Compound & Symmetry & Case & Method & Result & measured \\
\hline
In3GaN3As & Amm2 & - & DFT-PBEsol & density 6.468 g/cm³; mean distance to the nearest neighbour 2.122 Å; lattice constant a 3.647 Å; lattice constant b 7.238 Å; lattice constant c 10.33 Å; mean distance from the N site to its 4 nearest neighbours 2.170 Å & - \\
rutile stannic oxide & - & - & DFT-PBEsol & density 6.885 g/cm³; mean distance to the nearest neighbour 2.062 Å; lattice constant a 4.762 Å; lattice constant c 3.206 Å; mean distance from the Sn site to its 6 nearest neighbours 2.065 Å & density = 6.99 g/cm³ (cassiterite, gem-quality mineral), a = 4.74, c = 3.187 Å (powder, room-temperature XRD) \\
SiZrO4 & Cmmm & at 3 GPa & DFT-PBEsol & density 4.988 g/cm³; mean distance to the nearest neighbour 1.849 Å; shortest distance from Zr to another atom 2.038 Å & SiZrO4 (zircon, I41/amd) at ambient pressure: density = 4.7 g/cm³ (298 K) \\
gamma′-Fe4C & Pm-3m & +0.8% uniaxial strain along [110] & DFT-PBE & density 7.331 g/cm³; mean distance to the nearest neighbour 2.034 Å; shortest distance from Fe to its first shell of neighbours 1.879 Å; longest distance from Fe to its first shell of neighbours 2.681 Å; mean transverse strain -0.327 % & - \\
tungsten molybdenum niobium telluride (WMo2NbTe8) & Pm & - & PBE+D3(BJ) & density 8.502 g/cm³; mean distance to the nearest neighbour 2.738 Å; lattice constant a 6.391 Å; lattice constant b 3.482 Å; lattice constant c 13.11 Å; β of the conventional cell 94.31 ° & - \\
praseodymium tantalum oxide (Pr2Ta2O9) & C2/m & - & DFT-PBEsol & density 7.591 g/cm³; mean distance to the nearest neighbour 2.034 Å; lattice constant a 15.23 Å; lattice constant b 3.811 Å; lattice constant c 6.447 Å; β of the conventional cell 112.9 ° & - \\
scandium bismuth aluminum oxide (Sc2BiAlO6) & P-6m2 & - & DFT-PBEsol & density 5.478 g/cm³; mean distance to the nearest neighbour 2.034 Å; lattice constant a 3.549 Å; lattice constant c 11.72 Å; mean distance from the Bi site to its 5 nearest neighbours 2.180 Å & - \\
NbZr2CN2 & P3m1 & - & DFT-PBE & density 7.330 g/cm³; mean distance to the nearest neighbour 2.262 Å; lattice constant a 3.235 Å; lattice constant c 7.883 Å; mean distance from the Nb site to its 6 nearest neighbours 2.258 Å & - \\
SnSiO4 & C222_1 & - & DFT-PBE & density 3.352 g/cm³; mean distance to the nearest neighbour 1.700 Å; lattice constant a 7.425 Å; lattice constant b 7.432 Å; lattice constant c 7.570 Å; mean distance from the Sn site to its 4 nearest neighbours 1.952 Å & - \\
tin niobium oxide (SnNbO3) & Pm-3m & - & DFT-PBEsol & density 6.626 g/cm³; mean distance to the nearest neighbour 2.178 Å; lattice constant a 4.022 Å; mean distance from the Nb site to its 6 nearest neighbours 2.011 Å & - \\
potassium hexachloromolybdate(IV) & Fm-3m & - & DFT-PBEsol & density 2.791 g/cm³; mean distance to the nearest neighbour 2.604 Å; lattice constant a 9.728 Å; mean distance from the Mo site to its 6 nearest neighbours 2.365 Å & a = 9.85 Å (K2PtCl6 type) \\
Ba2TiFeO6 & P4/mmm & - & DFT-PBEsol & density 6.504 g/cm³; mean distance to the nearest neighbour 2.102 Å; lattice constant a 3.949 Å; lattice constant c 7.768 Å; mean distance from the Ba site to its 12 nearest neighbours 2.777 Å & - \\